Computed values

formula  symmetry  system  method  remark  result  expt.
B2 TiCo  -  sheared by +6.75% between the [001] and [110] axes  LDA  -  magnetic moment 0.00 μ_B/atom  -
LuInSe2  R3m  under biaxial strain of +0.5% in the (0001) plane  r²SCAN  -  lowest optical-branch frequency at the BZ center (negative for an imaginary mode) 37.28 cm⁻¹  -
B2 VRu  -  -  PBEsol  -  average DOS within approximately ±0.4 eV of the Fermi level 1.621 states/eV per atom; G_VRH 90.03 GPa; VRH-averaged elastic modulus E 243.7 GPa; single-crystal elastic constant C11 366.8 GPa; single-crystal elastic constant C12 231.7 GPa; single-crystal elastic constant C44 109.1 GPa  -
ordered Ga0.5Al0.5N  P3m1  -  WC  doubtful: it includes the strain energy of another functional's geometry  relative energy E_rel (reference: R3m structure) -9.82 meV/atom  -
SiSe2  I-42d  -  PBEsol+D3(BJ)  -  V/N 23.5 Å3/atom  SiSe2 (Ibam): volume = 28.28 Å³/atom (diffraction)
ScAgSn  P-6m2  -  optB88-vdW  -  formation energy -0.42 eV/atom  -
ordered In0.5Ga0.5Sb  P-4m2  -  HSE06  -  formation energy -0.22 eV/atom  -
CdZn3Se2STe  Cm  -  PBEsol  doubtful  mean clamped-ion dielectric constant 7.806; zero-frequency electronic refractive index (directional average) 2.794  -
β-Si3N4  -  under biaxial strain of +1% in the (0001) plane  TPSSh  -  computed bandgap 5.41 eV  unstrained Si3N4 (amorphous): band gap = 5.0 eV (approximate value)
rock-salt YN  -  under biaxial strain of +1% in the (001) plane  HSE06  -  theoretical density 5.791 g/cm^3; nearest-neighbor distance averaged over all atoms 2.428 Å; shortest Y–X distance (X in the first shell) 2.428 Å; maximum first-shell Y–neighbour separation r_max 2.465 Å; perpendicular strain ε_⊥ along the (001) normal -0.527 %  unstrained YN (Fm-3m): density = 5.89 g/cm³ (X-ray density)
SnSi4Ge2C  Pm  -  PBEsol  without LO-TO splitting  highest phonon wavenumber at q = 0 (without LO–TO splitting) 748 cm⁻¹  -
RuCu3Al4  Cmmm  -  PBEsol  -  bulk resistivity at room temperature 17.3 micro-ohm cm  -
ZnSe  P63mc  -  r²SCAN  -  theoretical density 5.271 g/cm^3; nearest-neighbor distance averaged over all atoms 2.453 Å; cell parameter a 4.005 Å; unit-cell edge length c 32.74 Å; Se-site bond length averaged over the 4 nearest neighbours 2.453 Å  ZnSe (F-43m): density = 5.27 g/cm³ (300 K)
WSi2  Fddd  -  PBEsol  -  theoretical density 9.968 g/cm^3; nearest-neighbor distance averaged over all atoms 2.580 Å; cell parameter a 4.558 Å; cell parameter along the b axis 7.881 Å; unit-cell edge length c 8.906 Å; W-site bond length averaged over the 10 nearest neighbours 2.614 Å  WSi2 (I4/mmm): density = 9.86 g/cm³
HfFe4Pd  F-43m  -  r²SCAN  without LO-TO splitting  highest phonon wavenumber at q = 0 (without LO–TO splitting) 368 cm⁻¹  -
RbSe  Immm  -  r²SCAN  -  formation energy -1.09 eV/atom  -
ordered Cd0.4Zn0.6S0.6Te0.4  Cm  -  r2SCAN+SOC  doubtful: it includes the strain energy of another functional's geometry  formation energy -0.72 eV/atom  -
Zr6Al3CN2  C2/m  -  AM05  -  formation energy -1.06 eV/atom  -
Al7As6Sb  R3m  -  r2SCAN50+SOC  -  computed bandgap 2.84 eV  -
ordered Sc0.5In0.25Al0.25N  Pm  under biaxial strain of +1.5% in the (010) plane  r²SCAN  -  strain energy E_s 4.047 meV/atom; average of the two in-plane principal stresses (tension taken as positive) 3.430 GPa  -
CsAuCdSe2  Cmme  under biaxial strain of +1.5% in the (001) plane  r²SCAN  -  low-frequency dielectric constant 11.0  -
MgScNi4  F-43m  -  r2SCAN+rVV10  -  average DOS within approximately ±0.4 eV of the Fermi level 0.785 states/eV per atom  -
MgSiO3  Cmcm  fixed MgGeO3 cell  HSE06+BSE  -  refractive index at λ = 589 nm from the Bethe–Salpeter equation 1.828  unstrained MgSiO3 (clinoenstatite): refractive index = 1.66 (at 589 nm, single listed index)
L12 CrNi3  Pm-3m  -  r²SCAN  without LO-TO splitting  highest phonon wavenumber at q = 0 (without LO–TO splitting) 290 cm⁻¹  -
LiFeCl6  P-1  fixed LiRuCl6 cell  M08-SO  -  magnetic moment 0.00 μ_B/atom  -
half-Heusler MgCuSb  -  -  LDA  -  V/N 19.0 Å3/atom  volume = 19.55 Å³/atom (diffraction)
ordered AgGaS0.5Te1.5  C2  -  HSE06  -  formation energy -0.44 eV/atom  -
LaOI  P4/nmm  -  DD-r2SCANH  -  computed bandgap 5.36 eV  band gap = 4.82 eV (powder, diffuse reflectance)
SnP  R3m  -  r2SCAN+D3(BJ)  -  theoretical density 4.692 g/cm^3; nearest-neighbor distance averaged over all atoms 2.530 Å; cell parameter a 3.916 Å; unit-cell edge length c 23.93 Å; Sn-site bond length averaged over the 4 nearest neighbours 2.611 Å  SnP (GeP type, tetragonal, I4mm): density = 5.68 g/cm³ (high-pressure phase quenched to ambient, powder X-ray diffraction)
In2BSb3  I-4m2  -  PET-OMAD-S (machine-learned potential)  -  bulk modulus 55 GPa  -
HfSn4S6Se4  P3m1  +1.5% biaxial strain in the (0001) plane, other dimensions held  rVV10  without LO-TO splitting  highest phonon wavenumber at q = 0 (without LO–TO splitting) 309 cm⁻¹  -
AlInSiS  Cc  -  mBEEF  -  hole effective mass m_h* harmonically averaged over directions 0.406 m_0; ΔH_mix relative to Al2SiS (I-42d) and In2SiS (I-42d) -8.591 meV/atom  -